Simulation summary

When tetragonal CaCuAl6 intermetallic (P4/mmm) is calculated with PBEsol, the bulk modulus is 74 GPa.
When rhombohedral SnCdAsSb (R3m) is calculated with r²SCAN, the density of states within about 0.2 eV of the Fermi level is 0.037 states/eV per atom.
When tetragonal LaSnN (lanthanum tin nitride) (P4/nmm) is calculated with PBEsol, the Drude plasma energy (mean over directions) is 4.173 eV, the Drude plasma energy (in the basal plane) is 5.025 eV, the Drude plasma energy (along c) is 1.323 eV, the resistivity times mean free path, ρλ (mean over directions) is 13.73 10⁻¹⁶ Ω m², the resistivity times mean free path, ρλ (in the basal plane) is 9.685 10⁻¹⁶ Ω m² and the resistivity times mean free path, ρλ (along c) is 83.13 10⁻¹⁶ Ω m².
When Sc3RhGa2 (P4/mmm) is calculated with MS2 (remark: doubtful: it includes the strain energy of another functional's geometry), the energy of formation is -0.76 eV per atom.
When tetragonal LaPdZnGe2 (lanthanum palladium zinc germanide) (I-4m2) ((110) biaxial strain, ε = -1%) is calculated with r²SCAN (remark: without LO-TO splitting), the top optical phonon is 237 cm⁻¹.
We ran BLYP on tetragonal Ti3WRu2 intermetallic (P4/mmm) and found that its energy of formation is -0.51 eV per atom.
When LiPS (P21/m) is calculated with PBEsol, the volume is 18.3 Å³ per atom.
When orthorhombic Ti2NbSn intermetallic (Ama2) (lattice parameters set to Ti2VSn values) is calculated with OFR2 (remark: doubtful: the average over energy may be far from the value at the Fermi level itself, and can even change the other way), the density of states within about 0.2 eV of the Fermi level is 1.396 states/eV per atom.
We ran PET-OMat-S (machine-learned potential) on trigonal Cu2GeTe3 (P31m) and found that its energy of formation is -0.06 eV per atom. When Cu2GeTe3 (phase not stated) is measured, the formation enthalpy is -92 kJ/mol, or -0.159 eV/atom (298 K, EMF).
We ran LDA on MoP (P-6m2) (+3% shear strain between [0001] and [11-20]) and found that its density of states within about 0.2 eV of the Fermi level is 0.381 states/eV per atom, its mean Fermi velocity is 6.336 10⁵ m/s, its Drude plasma energy (mean over directions) is 5.589 eV, its resistivity times mean free path, ρλ (mean over directions) is 11.05 10⁻¹⁶ Ω m², its energy relative to the unstrained cell is 7.230 meV/atom and its shear stress is 5.559 GPa.
We ran r²SCAN on La2Au3Ga (Pmm2) (on the lattice of Sr2Au3Ga) and found that its density of states within about 0.2 eV of the Fermi level is 0.638 states/eV per atom.
When tetragonal DyCoSi3 (dysprosium cobalt silicide) (I4mm) is calculated with PBEsol, the volume is 15.1 Å³ per atom.
We ran HSE06 on rhombohedral Sc2Ru3Ir intermetallic (R-3m) and found that its energy of formation is -0.53 eV per atom.
We ran r²SCAN on tetragonal AuSn2In intermetallic (I4/mmm) and found that its volume is 24.0 Å³ per atom.
When orthorhombic Ag2BaGeS4 (I222) is calculated with HISS+SOC (remark: doubtful), the calculated band gap is 2.27 eV. In experiments on Ag2BaGeS4 (I-42m), the band gap is 2.02 eV (powder, UV-Vis-NIR diffuse reflectance).
We ran MACE-MPA-0 (machine-learned potential) on tetragonal ordered GdAs0.2Sb0.8 (I4/mmm) (remark: without LO-TO splitting) and found that its top optical phonon is 163 cm⁻¹.